lanthanum orthovanadate in P21/c / DFT-PBE (remark: without LO-TO splitting) / highest-frequency Γ mode without LO–TO splitting: 865 cm⁻¹; vs experimental value: highest zone-centre phonon = 882 cm⁻¹ (single crystal, polarized Raman)
orthorhombic bismuth trisulfide / BLYP (remark: it relaxed far from the starting structure; without LO-TO splitting) / highest-frequency Γ mode without LO–TO splitting: 284 cm⁻¹
zinc manganese oxide in I41/amd / vdW-DF3-opt2 (remark: without LO-TO splitting) / highest-frequency Γ mode without LO–TO splitting: 649 cm⁻¹; vs experimental value: highest zone-centre phonon = 679 cm⁻¹ (tetragonal spinel, ceramic, 300 K, micro-Raman scattering)
kyawthuite (bismuth antimonate) / B3LYP (remark: without LO-TO splitting) / highest-frequency Γ mode without LO–TO splitting: 766 cm⁻¹; vs experimental value: highest zone-centre phonon = 783 cm⁻¹ (powder, Raman)